| Formula | Symmetry | System | Functional | Remark | Result | measured |
|---|---|---|---|---|---|---|
| TaWS4 | - | 2D sheet | optB88-vdW | - | work function φ 6.0 eV | - |
| Ag3In | No. 187 | - | GGA-PBEsol | - | relative energy vs. the Cm polymorph 34.35 meV/atom | - |
| L10 AuAg | No. 123 | +1.5% [100] uniaxial strain | PBE+D3(BJ) | - | lowest optical phonon frequency at Γ (imaginary shown as negative) 103.1 cm⁻¹ | - |
| In2TeSe | No. 123 | - | DFT-LDA | - | Voigt–Reuss–Hill shear modulus 9.31 GPa; Young's modulus (Voigt–Reuss–Hill average) 26.34 GPa; C11 82.43 GPa; C12 56.74 GPa; C13 27.77 GPa; C33 78.19 GPa | - |
| In4Sn | C2/m | +0.75% biaxial strain in the (001) plane | GGA-PBE | - | mean atomic volume 28 Å^3/atom | - |
| Be12Co | No. 139 | ε_biax = -1% in the (001) plane | PET-OMat-S (machine-learned potential) | - | mean atomic volume 8 Å^3/atom | - |
| Hf2TiCrN4 | No. 10 | - | MACE-MPA-0 (machine-learned potential) | - | formation enthalpy -1.4 eV/atom | - |
| KAlV3O8 | No. 8 | - | r²SCAN | - | highest spin magnetic moment among all atomic sites 1.170 Bohr magnetons | - |
| TiAl | P-6m2 | +1% biaxial strain in the (0001) plane | MEAM (force field) | - | strain-induced change in total energy 1.700 meV/atom; mean in-plane stress σ∥ (positive = tensile) 1.612 GPa | - |
| WS3 | No. 113 | at 2 gigapascals | PBE+D3(BJ) | - | calculated energy band gap 0.3 eV | - |
| Ag2TaNbO6 | No. 146 | ε_biax = +1% in the (11-20) plane | GGA-PBE | - | strain-induced change in total energy 1.317 meV/atom; mean in-plane stress σ∥ (positive = tensile) 1.887 GPa | - |
| Pb2HfZrO6 | No. 160 | - | GGA-PBE | - | effective mass of electrons 0.36 m₀ | - |
| AlGa5As6 | No. 157 | - | GGA-PBEsol | - | mh* (harmonic average over directions) 0.113 m₀ | - |
| zinc-blende CdS | F-43m | - | PBE+D3(BJ) | - | mean atomic volume 25 Å^3/atom | volume = 24.81 Å³/atom (diffraction) |
| YAu2Tl | No. 225 | - | GGA-PBEsol | - | mean density of states in a window of roughly ±0.2 eV centred on EF 0.426 states/eV per atom; average Fermi velocity 8.743 10⁵ m/s | - |
| GeF2 | Fm-3m | - | rev-vdW-DF2 | - | mass per unit volume 4.423 g/cm^3; average nearest-neighbor distance ⟨dNN⟩ 2.380 angstrom; a 5.497 angstrom; shortest Ge–X distance (X any atom) 2.380 angstrom | GeF2 (orthorhombic, P212121): density = 3.64 g/cm³ (298 K) |
| La2ScAlO6 | I4/m | +2% biaxial strain in the (001) plane | r²SCAN | - | strain-induced change in total energy 8.871 meV/atom; mean in-plane stress σ∥ (positive = tensile) 5.947 GPa | - |
| TaNb2TiN4 | No. 160 | - | PET-MAD-S 1.6 (machine-learned potential) | - | mean atomic volume 11 Å^3/atom | - |
| ZrTi3O8 | No. 10 | - | GGA-PBEsol | - | calculated minimum direct band gap 1.919 eV | - |
| GeSi2N4 | No. 6 | +2% [010] uniaxial strain, lateral dimensions fixed | GFN1-xTB (tight binding) | - | strain-induced change in total energy 4.855 meV/atom; uniaxial stress σ (positive in tension) 6.525 GPa | - |
| KNaFeF5 | C2/m | - | PBE+U | - | highest spin magnetic moment among all atomic sites 4.410 Bohr magnetons | - |
| Ga5BAs6 | P3m1 | - | GGA-PBEsol | - | mean atomic volume 21 Å^3/atom | - |
| MgCdZn2O4 | No. 38 | -1.6% [010] uniaxial strain | PET-OMat-S (machine-learned potential) | - | mean atomic volume 14 Å^3/atom | - |
| MgCuO2 | No. 187 | 50% unlike-species pairs, P3m1 ordering | GGA-PBEsol | - | mean atomic volume 11 Å^3/atom | - |
| In4LiF5 | No. 166 | - | GGA-PBEsol | - | formation enthalpy -1.8 eV/atom | - |
| rock-salt NbN | - | - | GGA-PBE | - | bulk modulus 309 GPa | bulk modulus = 292 GPa (single crystal, from measured single-crystal elastic constants) |
| Nb2MoWS8 | - | 2D sheet, biaxial in-plane strain ε = -1% | GGA-PBE | - | electron affinity (EA) 5.8 eV | - |
| MgCu2HfTe4 | No. 82 | - | PET-MAD-S 1.6 (machine-learned potential) | - | C44 15.72 GPa; Poisson's ratio νH in the Hill approximation 0.399; vL (polycrystal) 3.275 km s⁻¹; vt (polycrystal) 1.344 km s⁻¹; Debye characteristic temperature from elastic data 146.1 K | - |
| Cd2STe | No. 156 | ε_biax = -0.75% in the (0001) plane | GGA-PBEsol | - | out-of-plane strain ε⊥ for the (0001) orientation 0.656 % | - |
| Li3CuB4C4 | No. 10 | -1.5% [001] uniaxial strain | GGA-PBE | - | distance from B to its farthest first-shell neighbor 1.600 angstrom; mean transverse normal strain 0.247 % | - |
| ZnV2O6 | C2 | +1.6% biaxial strain in the (001) plane | GGA-PBE | doubtful: this method may have relaxed the cell to another structure than the given one | a 10.40 angstrom; b lattice parameter 3.715 angstrom; lattice constant c 6.798 angstrom; mass per unit volume 3.331 g/cm^3; average nearest-neighbor distance ⟨dNN⟩ 1.754 angstrom; shortest center-to-vertex distance in the Zn coordination polyhedron 1.952 angstrom | - |
| CoRhPt2Cu2 | Pmm2 | - | GGA-PBEsol | - | mass per unit volume 14.48 g/cm^3; average nearest-neighbor distance ⟨dNN⟩ 2.571 angstrom; a 2.677 angstrom; b lattice parameter 3.673 angstrom; lattice constant c 7.920 angstrom; Pt-site bond length averaged over the 12 nearest neighbours 2.640 angstrom | - |